Simulation summary

Within PBE, Cd4S3Se (space group Pmm2) (+1.6% biaxial strain in the (001) plane) is found to have an average volume per atom of 27.1 Å³/atom.
Within PBE, rocksalt lithium iodide (at a pressure of 1 GPa) is found to have an average volume per atom of 26.0 Å³/atom. When LiI (Fm-3m) at ambient pressure is measured, the volume is 27.00 Å³/atom (diffraction).
Within MS2, trigonal GeSn2Te3 (space group #164) (+1% (0001) biaxial strain) is found to have an average volume per atom of 29.4 Å³/atom.
Within PET-MAD-S 1.6 (machine-learned potential), Al3InN4 (space group P-43m) (at 4.5 GPa) is found to have an average volume per atom of 11.3 Å³/atom.
NdGeSi (space group Imma) (-1.5% biaxial strain in the (001) plane) was studied in PBE, where its average volume per atom equals 21.6 Å³/atom.
cubic Mn3NiN (manganese nickel nitride) (space group #221) was studied in rSCAN, where its average volume per atom equals 9.9 Å³/atom.
B2 CoGa was studied in PBEsol, where its average volume per atom equals 11.6 Å³/atom. In experiments on it, the volume is 11.98 Å³/atom (diffraction).
Within SevenNet-l3i5 (machine-learned potential), spinel trichromium tetroxide (space group #227) (at a pressure of 8 GPa) is found to have an average volume per atom of 10.8 Å³/atom.